HSE06 hybrid DFT run on ZnCdO2 in No. 160, (11-20)-oriented surface, 6.9-Å-thick slab finished: calculated minimum direct band gap = 2.203 eV
HSE06@PBE run on AlGaIn2P4 in No. 156, (11-20)-oriented surface, 10.1-Å-thick slab finished: calculated minimum direct band gap = 2.222 eV
DFT (PBE) run on AlInCdO4 in No. 160, (11-20)-oriented surface, 5.0-Å-thick slab finished: calculated minimum direct band gap = 0.928 eV
PBE+D3(BJ) run on Bi2Te2Se in No. 166, isolated sheet, layer number N = 1 finished: calculated minimum direct band gap = 1.227 eV; vs expt.: bulk Bi2Te2Se (kawazulite, rhombohedral tetradymite-type, R-3m): band gap = 0.3 eV (single crystal, 295 K, infrared reflectance with Kramers-Kronig analysis)